Formula & Symmetry & System & Method & Remark & Result & measured \\
\hline
MnRuCoGa & F-43m & (110) surface, 8.2 Å film & PBEsol & - & γ$_{surf}$ 2.35 J/m^2 & - \\
Pt$_{3}$Au & P4/mmm & (110)-oriented surface, 5.9 Å thick film & vdW-DF3-opt1 & - & average DOS within approximately ±0.2 eV of the Fermi level 1.493 states/eV per atom & - \\
Ca2GaAl2 & C2/m & - & PBEsol & - & Debye temperature from elastic constants 375.0 K & - \\
PbFe2HfO6 & Amm2 & - & PBEsol+SOC & not the ground state & largest local magnetic moment (spin contribution) 3.886 Bohr magnetons; magnitude of the largest atomic orbital magnetic moment 0.016 Bohr magnetons & - \\
SrMg4La & F-43m & neutral Mg interstitial, 24-atom cell, from the pure elements & r2SCAN & - & formation energy 2.03 eV & - \\
CaH$_{2}$F$_{4}$ & Fddd & (010)-oriented surface, 7.5 Å thick film & r2SCAN & - & theoretical smallest direct gap 7.919 eV & - \\
LaN$_{2}$ & C2/c & (010)-oriented surface, 6.1 Å thick film & r2SCAN+SOC & - & E$_{vac}$ − E$_{F}$ 2.24 eV & - \\
TiGeO$_{4}$ & P2$_{1}$/c & - & HSE06 & - & theoretical smallest direct gap 3.146 eV & - \\
HfAu5 & C2/m & (100) surface, 17.6 Å film & r2SCAN & - & E$_{vac}$ − E$_{F}$ 4.92 eV & - \\
Sr$_{3}$InAlSi$_{2}$ & Imm2 & (100)-oriented surface, 8.5 Å thick film & LDA & doubtful: it includes the strain energy of another functional's geometry & γ$_{surf}$ 1.06 J/m^2 & - \\
SmCuSi & P6$_{3}$/mmc & - & PBEsol & - & cell parameter a 4.095 angstrom; lattice constant c 8.100 angstrom; ρ$_{calc}$ 6.832 g/cc; mean nearest-neighbour (NN) spacing 2.614 angstrom; minimum nearest-neighbour distance 2.364 angstrom & a = 4.185, c = 7.669 Å (diffraction) \\
Sc2CoAl3 & P63/mmc & Ni substituting for Co, 25% Ni & r2SCAN & - & average DOS within approximately ±0.4 eV of the Fermi level 0.682 states/eV per atom & - \\
Er1 Pd2 Sn1 & - & (110) film, roughly 9 angstroms thick & PBEsol & - & cell parameter a 4.719 angstrom; unit-cell edge length b 6.674 angstrom; mean nearest-neighbour (NN) spacing 2.771 angstrom; separation of the outermost nuclei along the surface normal 7.871 angstrom & - \\
InGa$_{3}$PAs$_{3}$ & P3m1 & Se-on-P substitution, 1 in every 4 substituted & LDA & doubtful: it includes the strain energy of another functional's geometry & substitution energy E$_{sub}$ 0.16 eV & - \\
HgZnS$_{2}$ & Pna2$_{1}$ & (010)-oriented surface, 4.0 Å thick film & HISS & - & theoretical smallest direct gap 3.513 eV & - \\
CaRhFeAsP & C2 & - & optB86b-vdW & doubtful: it includes the strain energy of another functional's geometry & mixing enthalpy with respect to I-4m2 CaRhFeP$_{2}$ and I-4m2 CaRhFeAs$_{2}$ -0.991 meV per atom & - \\